Q: What does DFT (PBEsol) give for Cd₃Al₂O₆ in R3m, no. 160?
A: The formation enthalpy is -1.8 eV/atom.

Task: estimate the PBE+D3 result for gallium monoselenide in P6̄m2, no. 187.
Answer: formation enthalpy -0.6 eV/atom
In experiments on it, the formation enthalpy is -159 kJ/mol (298 K).

Q: What does PW91 give for ordered In₀.₅Ga₀.₅As in P3m1, no. 156?
A: The formation enthalpy is -0.3 eV/atom.

Task: estimate the AM05 result for ScPb2TaO6 in Amm2 (remark: doubtful: it includes the strain energy of another functional's geometry).
Answer: formation enthalpy -2.3 eV/atom

Task: estimate the DFT-LDA result for ordered Mg₀.₅Hg₀.₅Te in Fd3̄m, no. 227 (remark: doubtful: it includes the strain energy of another functional's geometry).
Answer: formation enthalpy -0.4 eV/atom

Q: What does DFT (PBE) give for In2SiO5 in Pnma?
A: The formation enthalpy is -2.0 eV/atom.

Q: What does DFT (PBE) give for Ta₅Fe₄Si₄ in I4/m, no. 87?
A: The formation enthalpy is -0.6 eV/atom.

Task: estimate the rev-vdW-DF2 result for ordered W₀.₂₅Mo₀.₇₅S₂ in P6̄m2, no. 187.
Answer: formation enthalpy -1.0 eV/atom

Task: estimate the PET-OMat-S (machine-learned potential) result for Li₂VNbSe₆ in P4/m, no. 83.
Answer: formation enthalpy -0.6 eV/atom

Q: What does r2SCAN meta-GGA give for MgZn₂S₃ in P3m1, no. 156?
A: The formation enthalpy is -1.2 eV/atom.

Task: estimate the vdW-DF-C09 result for Co2Ag2In3Al3 in Pm.
Answer: formation enthalpy -0.1 eV/atom

Task: estimate the PET-OMat-S (machine-learned potential) result for MgPb₅Se₃Te₃ in P3m1, no. 156.
Answer: formation enthalpy -0.4 eV/atom

Task: estimate the PET-OMat-S (machine-learned potential) result for GeMo3C3Sn in P3m1 (remark: doubtful: it includes the strain energy of another functional's geometry).
Answer: formation enthalpy 0.3 eV/atom

Task: estimate the DFT (PBE) result for ScTaSbP in P6̄m2, no. 187 (remark: doubtful: it includes the strain energy of another functional's geometry).
Answer: formation enthalpy -0.8 eV/atom

Q: What does r2SCAN meta-GGA give for L21-TiNi₂Al?
A: The formation enthalpy is -0.6 eV/atom.

Q: What does PBE+U give for CoAl2CrO6 in R3?
A: The formation enthalpy is -2.6 eV/atom.